DFT results

Calculations on a (40-1)-oriented surface of η2-AlCu with r2SCAN meta-GGA yield a surface energy per unit area of 1.48 J/m2. In the lab, Cr2Mn3O12Si3 (Ia-3d) shows a volume of 10.22 Å³/atom (diffraction). With r2SCAN+U, we obtain for Cr2Mn3O12Si3 garnet a V/N of 10.2 Å^3/atom. Calculations on orthorhombic Ga9Lu3Pd2 [Immm] with r2SCAN+rVV10 yield a crystal density of 9.45 g/cm3, an energy relative to competing phases of -3 meV/atom, an E_coh per atom of 4.23 eV/atom and a total DOS at the Fermi energy of 0.16 per eV per atom. Calculations on SrCu2O2 [I41/amd] with a fit to the RPA's screening (on r2SCAN's bands) yield a range-separation parameter μ of 1.34 Å⁻¹. With r2SCAN+rVV10, against HSE06's band edges, we obtain for interstitial hydrogen (H_{i}) in tetragonal Cu2GeMgSe4 [I-4] a donor ionisation energy (E_C − E_D) of 0.43 eV, an acceptor ionization energy ΔE_A from the valence band edge of 0.87 eV, a depth ΔE of the deepest defect level from the closer of E_c and E_v of 0.43 eV and a formation energy of H_i⁺ at the VBM of 1.03 eV. With r2SCAN meta-GGA, we obtain for Co3N [P6322] a ΔH_f of 0.17 eV/atom. Calculations on cubic O8Ti3Zn2 [P4332] with r2SCAN meta-GGA yield a net magnetic moment μ of 0.00 Bohr magnetons per atom. Calculations on the (131) surface of In5Sn [Cmmm] with r2SCAN meta-GGA (remark: perhaps lowered by a distortion) yield a surface energy per unit area of 0.28 J/m2. In the lab, TiO2 (I41/amd) shows a volume of 11.36 Å³/atom (diffraction). Calculations on anatase TiO2 [I41/amd] with r2SCAN+U+rVV10 yield a V/N of 11.4 Å^3/atom. With DD-r2SCANH with spin-orbit coupling, we obtain for monoclinic HfO6Si2 [C2/c] a theoretical energy band gap of 8.42 eV. With r2SCAN meta-GGA, we obtain for a dilute B impurity in monoclinic C3Zr4 [C2/m] a B solution enthalpy of -1.27 eV, an enthalpy of solution of B at saturation of 0.21 eV and a misfit volume of B of 3.6 Å^3. With DFT-LDA, we obtain for orthorhombic N5Sc4Zr [Immm] a compression modulus of 241 GPa.